DFT results

CSiO4 [P321]
functional: MACE-MPA-0 (machine-learned potential)
remark: without LO-TO splitting
highest-frequency Γ mode without LO–TO splitting: 1308 cm-1

CdIn₂GeO₆ [#187], under 15 GPa pressure
functional: PBE
unit cell dimension a: 3.461 Å
unit-cell edge length c: 11.87 Å
ρ: 6.886 g/cm3
mean nearest-neighbour (NN) spacing: 1.971 Å
maximum first-shell bond length around germanium: 1.998 Å
relative change in volume ΔV/V0: -10.24 %

Ga2AlSbAs2 [P3m1]
functional: PET-OMat-S (machine-learned potential)
bulk modulus B0: 55 GPa

Cd₂As₂O₇ [#12], at the lattice parameters of Mg₂As₂O₇
functional: PBE
directionally averaged hole effective mass (harmonic mean): 1.477 m₀

FeCoPtNi [Pmmm]
functional: MACE-MPA-0 (machine-learned potential)
volume: 13 A^3/atom

MgZnSSe [#160]
functional: revPBE
heat of formation: -0.8 eV atom⁻¹

Mn₃FeC₃ [#63]
functional: PBE
net magnetic moment μ: 1.0 Bohr magnetons per atom

MnCoNi₂ [#12]
functional: LAK
remark: doubtful: it includes the strain energy of another functional's geometry
heat of formation: 0.3 eV atom⁻¹

Hf2TiNbN4 [Pmmm], -1% biaxial strain in the (100) plane
functional: PBEsol
calculated band-gap energy: 0.0 eV

Ta₆AgAl [#200], +1.5% biaxial (001) strain at constant perpendicular cell length
functional: PBEsol
DOS within ~0.2 eV of EF: 1.401 states/eV per atom

Hg₂STe [#156], +0.5% equibiaxial strain in (0001)
functional: Stillinger-Weber (force field)
lowest q = 0 optical phonon frequency ν_opt (minus sign if imaginary): 45.10 cm-1

RuSi₂ [#225]
functional: LDA
remark: without LO-TO splitting
highest-frequency Γ mode without LO–TO splitting: 270 cm-1

Sn3GeTe3Se [R3m], -2% biaxial strain in the (0001) plane
functional: PBEsol
energy relative to the unstrained structure: 4.568 meV/atom
mean in-plane stress σ∥ (positive = tensile): -1.190 GPa

H₄MgCdO₄, nanosheet, ε_biax = +2% in plane
functional: r²SCAN
me*: 0.53 m₀

hexagonal BN, +1% strain applied along the [11̄00] axis
functional: rev-vdW-DF2
volume: 9 A^3/atom
experiment: unstrained BN (P63/mmc): volume 9.04 Å³/atom (diffraction)

Sn₉Si₃O₁₆ [#21], +3% biaxial (001) strain at constant perpendicular cell length
functional: r2SCAN+rVV10
me*: 0.58 m₀

LaPdGa₆ [#123], -1.2% equibiaxial strain in (110)
functional: r²SCAN
calculated band-gap energy: 0.0 eV

PtSSe [#12], -2.4% equibiaxial strain in (001)
functional: PBE+D3(BJ)
remark: doubtful
DOS within ~0.2 eV of EF: 0.165 states/eV per atom

Ni6Al2BiSb [Pmm2]
functional: r²SCAN
ρ: 8.360 g/cm3
mean nearest-neighbour (NN) spacing: 2.391 Å
unit cell dimension a: 4.131 Å
length of lattice vector b: 4.912 Å
unit-cell edge length c: 7.213 Å
Al-site bond length averaged over the 8 nearest neighbours: 2.619 Å

antifluorite Li₂O
functional: PBEsol
calculated smallest direct gap: 5.007 eV

LaScBr₄Cl₂ [#6], +1.5% strain applied along the [001] axis
functional: r²SCAN
energy relative to the unstrained structure: 0.179 meV/atom
longitudinal stress in uniaxial tension (+) or compression (−): 0.113 GPa

RuIrGeSi [#4]
functional: PET-OMat-S (machine-learned potential)
polycrystalline shear modulus in the Voigt-Reuss-Hill approximation: 43.71 GPa
Young's modulus E in the Hill approximation: 119.2 GPa
isotropic Poisson ratio (VRH): 0.364
longitudinal sound velocity vl (polycrystalline): 4.247 km s⁻¹
polycrystalline transverse sound velocity: 1.966 km s⁻¹
Debye temperature (elastic): 270.6 K

hcp Hf [P63/mmc]
functional: PBEsol
volume: 22 A^3/atom
experiment: volume 22.38 Å³/atom (diffraction)

KLiSnN2 [P-4m2], +1% biaxial strain in the (100) plane, other dimensions held
functional: PBEsol
me*: 0.19 m₀